First-principles data

LuTaO4 (space group I-4m2)
functional: LDA
calculated minimum direct band gap: 2.888 eV

CoHf₄Ir₃Sb₄ (space group P4̄3m)
functional: MACE-MPA-0 (machine-learned potential)
bulk elastic modulus: 162 GPa

Si2N2O (space group Cmc21), at 10 GPa
functional: HSE06
calculated minimum direct band gap: 7.399 eV

AlGa₂N₃ (space group Imm2), under biaxial strain of +0.5% in the (001) plane
functional: rev-vdW-DF2
strain energy: 0.392 meV/atom
average in-plane stress (σ_xx + σ_yy)/2 (tensile > 0): 1.283 GPa

stishovite (SiO2) (space group P42/mnm)
functional: HSE06
calculated minimum direct band gap: 7.238 eV
observed: optical gap = 8.75 eV (single crystal, 290 K, optical absorption threshold)

Nb₂P₃Ta (space group Cmmm)
functional: MACE-MPA-0 (machine-learned potential)
remark: without LO-TO splitting
maximum zone-center phonon frequency (no LO-TO splitting): 406 1/cm

HfSn3Se6S2, sheet, -0.75% biaxial strain in its plane
functional: r²SCAN
ionization potential (IP): 6.42 eV

AsBrCoMn (space group P3m1), P = 4 GPa
functional: optB86b-vdW
density of states within about 0.2 eV of the Fermi energy: 0.681 states/eV per atom
mean magnitude of the group velocity on the Fermi surface: 2.314 10⁵ m/s
near-E_F spin polarization: -22.16 %
maximum site-projected spin moment: 2.834 μB

ReS₃SeTi (space group P3m1)
functional: PBE+D3(BJ)
density of states within about 0.2 eV of the Fermi energy: 0.638 states/eV per atom

ZrGeSi4N8 (space group R3m), +2% biaxial strain in the (11-20) plane, other dimensions held
functional: PBE
average nearest-neighbor distance: 1.880 Å
minimum first-shell distance around Si: 1.758 Å
first-shell Si bond distance (max.): 2.057 Å

Si₂Sn (space group P3̄m1)
functional: LDA
V/N: 23.4 A^3/atom

In2SbAsSeTe5 (space group Pm), -2% biaxial strain in the (001) plane
functional: PBE+D3(BJ)
strain energy: 5.142 meV/atom
average in-plane stress (σ_xx + σ_yy)/2 (tensile > 0): -1.471 GPa

BaGeO₂, 2D sheet, using the PbGeO₂ cell parameters
functional: WC
remark: doubtful: the pseudopotential, basis or grid may have caused an error
calculated minimum direct band gap: 2.704 eV

LaBiFe2O6 (space group R32), -0.8% biaxial strain in the (0001) plane
functional: SevenNet-0 (machine-learned potential)
strain energy: 1.369 meV/atom
average in-plane stress (σ_xx + σ_yy)/2 (tensile > 0): -2.208 GPa

C₆MoNbW₄ (space group P6̄m2), under biaxial strain of -2% in the (0001) plane
functional: PBEsol
V/N: 10.1 A^3/atom

CSi₃ (space group C2)
functional: PBE
density of states within about 0.2 eV of the Fermi energy: 0.254 states/eV per atom

Ba₃O₉SnTi₂ (space group Amm2)
functional: rigid-ion Morse (force field)
remark: doubtful
bulk elastic modulus: 160 GPa

Ge₃Pb (space group P6₃mc)
functional: WC
density of states within about 0.2 eV of the Fermi energy: 0.200 states/eV per atom

AlC₂Ni₆Zn (space group P4/mmm)
functional: MACE-MPA-0 (machine-learned potential)
remark: without LO-TO splitting
maximum zone-center phonon frequency (no LO-TO splitting): 598 1/cm

Cl₆PbSnZn (space group P312)
functional: PBEsol
remark: doubtful
m_h* (harmonic average over directions): 0.628 m_e

ReO3-type tungstic oxide, under uniaxial strain of -0.8% in the [001] direction
functional: PBEsol
lowest optical-branch frequency at the BZ center (negative for an imaginary mode): -282.6 1/cm

chalcopyrite NaPN2 (space group I-42d), -1.6% biaxial strain in the (001) plane
functional: GW (G0W0@PBEsol)
calculated minimum direct band gap: 6.682 eV

H₂O₃Si₂ (space group R3̄)
functional: r2SCAN+D3(BJ)
V/N: 12.0 A^3/atom
observed: volume = 13.20 Å³/atom (diffraction)

Cd₂Mg₂SeTe₃ (space group Amm2)
functional: PBE
bulk elastic modulus: 36 GPa

Co₂Cu₃Ni (space group P4/mmm)
functional: SevenNet-l3i5 (machine-learned potential)
formation energy per atom: 0.10 eV atom⁻¹

lutetium(III) oxide (Lu₂O₃) (space group R3̄)
functional: CHGNet 0.3.0 (machine-learned potential)
polycrystalline shear modulus in the Voigt-Reuss-Hill approximation: 63.65 GPa
polycrystalline Young's modulus (Hill): 162.0 GPa
elastic modulus C11: 259.1 GPa
elastic modulus C12: 108.8 GPa
elastic modulus C13: 60.25 GPa
elastic modulus C33: 149.8 GPa
observed: Lu2O3 (Ia-3): Young's modulus = 204 GPa; Lu2O3 (Mn2O3 type, Ia-3): shear modulus = 69.31 GPa (polycrystal, 293 K, 96% dense, resonance)

AsGaInP (space group Pmm2)
functional: PBE
V/N: 25.0 A^3/atom

Ni₃Ru₂Zn (space group P4/mmm), using the Fe₂Ni₃Zn cell parameters
functional: PBEsol
remark: doubtful
density of states within about 0.4 eV of the Fermi energy: 1.011 states/eV per atom

Cd₂SSe (space group Ima2)
functional: HSE06@PBE
calculated E_gap: 1.47 eV

TiMoN2 (space group P-6m2), at 6 GPa
functional: PET-OMat-S (machine-learned potential)
V/N: 9.7 A^3/atom

AuBr₂ClCs (space group Cm)
functional: HSEsol
remark: doubtful: the step to a band edge, which was taken from another method's bands, may not hold here
calculated E_gap: 0.64 eV

Al₅As₄P (space group I4̄m2)
functional: PBE
calculated minimum direct band gap: 1.592 eV